Computed values

Calculations on CaMgAsBr [Pmm2] with GGA-PBEsol yield a directional harmonic mean hole mass ⟨1/m_h*⟩⁻¹ of 1.900 m_e, a modulus of rigidity (Hill average) of 4.69 GPa, a Young's modulus E in the Hill approximation of 13.13 GPa, a VRH Poisson's ratio of 0.399 and a polycrystalline longitudinal sound velocity of 3.110 km/s.
Calculations on InGa2P3 [P3m1] (+1.5% biaxial strain in the (0001) plane, other dimensions held) with HSE06@PBE yield a calculated minimum direct energy gap of 1.642 eV.
With GGA-PBEsol, we obtain for Sn3Fe13 [Pm-3m] a magnetization M of 1.78 μB/atom.
Calculations on NbTiCN [P4/mmm] with MS2 yield a V/N of 10.5 Å3/atom.
With GGA-PBEsol, we obtain for BiCaLa [I4/mmm] a D(E) averaged from about 0.2 eV below to about 0.2 eV above E_F of 0.871 states/eV per atom.
Calculations on Pb3Si3N8 [R3] with PBE+D3(BJ) (remark: doubtful: it includes the strain energy of another functional's geometry) yield a heat of formation of 0.19 eV per atom.
With GGA-PBEsol, we obtain for lithium thiogallate [Pmmm] a V/N of 21.5 Å3/atom. Experiment gives LiGaS2 (Pna21) a volume of 20.01 Å³/atom (diffraction).
Calculations on MoTi2HfN4 [P3m1] (pressurized to 6 GPa) with GGA-PBEsol yield a V/N of 9.7 Å3/atom.